Al3 Cu2 Sc1 in P6/mmm | PET-OMat-S (machine-learned potential) | lowest zone-centre optic mode frequency (negative when imaginary): 51.34 cm⁻¹
Co3 Cu5 Pt4 in P3m1, in the unit cell of Co3Ag4Cu5 | r2SCAN | C13: 97.41 GPa | C33: 245.2 GPa | C44: 27.29 GPa | maximum local spin moment: 2.126 μB | Hill-averaged Poisson ratio: 0.350 | polycrystalline P-wave velocity: 4.303 km s⁻¹
lithium trisilicate in Pbcm, -1.6% [100] uniaxial strain | PET-OMat-S (machine-learned potential) | volume: 12.3 Å^3/atom [lab value: unstrained Li2Si3O7 (Pbcm): volume 11.95 Å³/atom (298 K, diffraction)]
Fe2 Ni1 Se4 in C2/m | HSE06 (remark: doubtful) | calculated band-gap energy: 0.00 eV
Mg2 S4 Te1 Zn3 in R3m | WC (remark: doubtful: it includes the strain energy of another functional's geometry) | formation energy per atom: -0.87 eV atom⁻¹
Ga1 P3 Sb2 in Immm | SCAN (remark: doubtful: it includes the strain energy of another functional's geometry) | formation energy per atom: 0.14 eV atom⁻¹
Ni2 Rh1 Ta1 in P4/mmm | LDA | D(E) averaged from about 0.2 eV below to about 0.2 eV above E_F: 0.337 states/eV per atom | average v_F: 2.608 10⁵ m/s
Mg1 Zn1 Zr1 in P4/nmm, +3% [100]/[001] shear strain | r2SCAN+D3(BJ)-ATM | D(E) averaged from about 0.2 eV below to about 0.2 eV above E_F: 0.512 states/eV per atom | E_strained − E_unstrained: 3.540 meV/atom | shear stress component: 1.946 GPa
Li1 Nb1 S2 in P-6m2 | PET-OMat-S (machine-learned potential) | C44: 4.63 GPa | Hill-averaged Poisson ratio: 0.367
Br1 F3 Pd1 Tl2 in Amm2 | PBEsol | conduction-band effective mass: 0.84 m_0
Mg5 Pb2 S4 Se3 in R3m | r2SCAN | hole effective mass (harmonic mean over directions): 1.936 m_0
C4H5BrClN3 in P-1 | HISS | calculated smallest valence-to-conduction band gap at the same k-point: 3.834 eV